DFT results

Q: What does GGA-PBEsol give for tricobalt nitride (P6322) (-0.75% uniaxial strain parallel to [0001])?
A: The volume is 9.2 Å³ per atom.

Q: What does PBEsol+D3 give for Li2Te (P4/nmm)?
A: The volume is 20.1 Å³ per atom.
When Li2Te (Fm-3m) is measured, the volume is 22.93 Å³/atom (diffraction).

Q: What does vdW-DF3-opt1 give for AgAu (P-6m2)?
A: The volume is 17.1 Å³ per atom.

Q: What does HISS give for Hg5CdS4Te2 (P3m1)?
A: The volume is 28.3 Å³ per atom.

Q: What does DFT-LDA give for Pb2PtCaO6 (Cmmm) (+4.5% uniaxial strain parallel to [100])?
A: The volume is 14.2 Å³ per atom.

Task: estimate the r²SCAN result for boron trisulfide (Cmc21).
Answer: volume 14.4 Å³ per atom
When B2S3 (P21/c) is measured, the volume is 20.04 Å³/atom (diffraction).

Task: estimate the GGA-PBEsol result for MnAl5 (P-62m) (+0.5% biaxial strain in the (0001) plane).
Answer: volume 14.2 Å³ per atom

Q: What does GGA-PBEsol give for BiAgFr2Br2Cl4 (I4/mmm)?
A: The volume is 32.3 Å³ per atom.

Q: What does GGA-PBEsol give for Al8CdCaO14 (C2)?
A: The volume is 12.3 Å³ per atom.

Q: What does rVV10 give for In3Ga3S3Te2Se (P31m)?
A: The volume is 28.4 Å³ per atom.

Task: estimate the r²SCAN result for Zn5S3Te2 (C2) (+1.5% uniaxial strain parallel to [010]).
Answer: volume 22.9 Å³ per atom

Q: What does HSE give for Sc2CuO (R3m)?
A: The volume is 14.8 Å³ per atom.

Q: What does r²SCAN give for Tl3InP2Bi2 (C2)?
A: The volume is 33.2 Å³ per atom.

Task: estimate the PET-OMAD-S+D3(BJ) (machine-learned potential) result for Mg2STe (I-42d) (pressure: 1 GPa).
Answer: volume 25.9 Å³ per atom

Task: estimate the WC result for ZnAgPd2 (Fm-3m) (pressure: 16 GPa).
Answer: volume 13.6 Å³ per atom

Q: What does MACE-MPA-0+D3(BJ) (machine-learned potential) give for copper aluminium ditelluride (I-42d) ((100) plane strained biaxially by +1.5%)?
A: The volume is 27.4 Å³ per atom.

Q: What does GGA-PBEsol give for InCs2Br5 (P4/mmm)?
A: The volume is 39.8 Å³ per atom.

Task: estimate the GGA-PBEsol result for Ag4Rb2KCsTe4 (I4mm).
Answer: volume 31.6 Å³ per atom

Q: What does DFT-LDA give for common salt?
A: The volume is 20.5 Å³ per atom.
When it is measured, the volume is 21.99 Å³/atom (293 K, diffraction).

Q: What does AM05 give for CdBa2SeO6 (Fm-3m)?
A: The volume is 13.8 Å³ per atom.

Task: estimate the rVV10 result for rhenium nitride tetrachloride (I4) (pressure: 6 GPa).
Answer: volume 19.1 Å³ per atom

Task: estimate the optB88-vdW result for CuRh (Pm-3m).
Answer: volume 13.3 Å³ per atom

Q: What does HSE give for LiAgNaSb (P63mc) ((0001) plane strained biaxially by -1%)?
A: The volume is 21.7 Å³ per atom.

Task: estimate the GGA-PBEsol result for Ca2SiAl (Cmcm).
Answer: volume 22.6 Å³ per atom

Task: estimate the HSE result for Ga6Ir2CeLa (Amm2) ((001) plane strained biaxially by -1%).
Answer: volume 19.3 Å³ per atom

Task: estimate the SOGGA result for Ni2PtMn (C2/m).
Answer: volume 12.0 Å³ per atom

Q: What does r²SCAN give for Nb2Ta2AsN3 (Pmm2) ((001) plane strained biaxially by -1.6%)?
A: The volume is 12.1 Å³ per atom.

Q: What does r²SCAN give for GaCuRh2 (Fm-3m)?
A: The volume is 13.1 Å³ per atom.

Q: What does PET-MAD-S 1.6 (machine-learned potential) give for B3N2P (Imm2) ((100) plane strained biaxially by -0.5%)?
A: The volume is 7.7 Å³ per atom.

Q: What does vdW-DF2 give for IrTi3 (Immm)?
A: The volume is 16.6 Å³ per atom.
In the lab, IrTi3 (Pm-3n) shows a volume of 15.71 Å³/atom (diffraction).

Task: estimate the PET-OMat-S (machine-learned potential) result for Cu3Hg2S5 (R3m).
Answer: volume 20.8 Å³ per atom

Q: What does PET-OMat-S (machine-learned potential) give for Ba2SrTe3 (P-3m1)?
A: The volume is 42.3 Å³ per atom.